Simulation summary

The (1 1 0) face of orthorhombic tridymite (SiO2) (C222_1) (4.3 Å thin film) was studied in HSE06@PBE, where its calculated band gap equals 7.41 eV. As measured, bulk SiO2 (quartz, P3121) has a band gap of 9.0 eV (approximate). Within revTPSS, Ti8C5 (titanium carbide) (R-3m) is found to have a mean density of states in a window of roughly ±0.4 eV centred on EF of 0.497 states/eV per atom. Within PBE, the (0 0 1) face of GaSb (gallium antimonide) (Pa-3) (7.5 Å thin film) is found to have an electron affinity (EA) of 4.03 eV. In experiments on GaSb (zincblende, F-43m), the electron affinity is 4.03 eV (298 K). Within PBEsol, the (1 1 0) face of BaFe2S3 (barium iron sulfide) (Cmcm) (13.2 Å thin film) (remark: doubtful) is found to have a γ_surf of 0.41 J/m^2. Within PET-OMat-S (machine-learned potential), a neutral W-site vacancy in TaWS2Se2 (P3m1) (24-atom host supercell, chemical potentials taken from the elemental phases) (remark: doubtful: it includes the strain energy of another functional's geometry) is found to have a defect formation energy of 4.83 eV. a ThCr2Si2-type LaCo2P2(1 0 1) slab (7.1 Å thin film) was studied in r2SCAN (remark: doubtful: it includes the strain energy of another functional's geometry), where its γ_surf equals 1.39 J/m^2. Within SevenNet-0 (machine-learned potential), CoPtNi intermetallic (P4/nmm) is found to have a single-crystal elastic constant C44 of 94.33 GPa, a Poisson's ratio νH in the Hill approximation of 0.391, a longitudinal acoustic velocity (polycrystalline average) of 4.899 km/s, a transverse acoustic velocity vT in polycrystalline form of 2.069 km/s and a ΘD (elastic) of 299.7 K. Co on the Pt site in SrPdPtAs2 (strontium palladium platinum arsenide) (Cmme) (substitution level 1/6) was studied in PBEsol, where its mean density of states in a window of roughly ±0.4 eV centred on EF equals 0.505 states/eV per atom. CdTe (cadmium telluride) was studied in PBEsol+D3(BJ), where its average volume per atom equals 33.2 Å³ per atom. As measured, it has a volume of 34.01 Å³/atom (diffraction). Sn2GeC (P-4m2) was studied in PBEsol (remark: doubtful: it includes the strain energy of another functional's geometry), where its alloy formation enthalpy from the F-43m parent compounds SnC and SnGe equals 238.2 meV/atom. Within LDA, a Cd2ZnSSe2(1 0 0) slab (I-4m2) (10.5 Å thin film) is found to have an electron affinity (EA) of 4.50 eV. The (010) surface of M'-LuTaO4 (P2/c) (10.8 Å film) was studied in r2SCAN, where its electron affinity (EA) equals 3.47 eV. Within PBE, Ba on the Na site in rock-salt NaF (Fm-3m) (substitution level 1/16) is found to have a calculated widest band gap in the vicinity of the Fermi level of 5.570 eV and a calculated energy gap between occupied and unoccupied states of 0.000 eV. As measured, undoped NaF (NaCl structure, Fm-3m) has a band gap of 11.6 eV. Si3Ge (P-4m2) was studied in PET-OMat-S (machine-learned potential), where its average volume per atom equals 21.1 Å³ per atom. Within PBE+D3(BJ), a sheet of SnHgSe2 (tin mercury selenide) (Cm) (2 monolayers) (remark: doubtful) is found to have an electron affinity (EA) of 4.60 eV. A sheet of Sn2GeSe6 (P-31m) (layer count 1) was studied in PBE+D3(BJ), where its cleavage energy Ecl equals 0.36 J/m^2.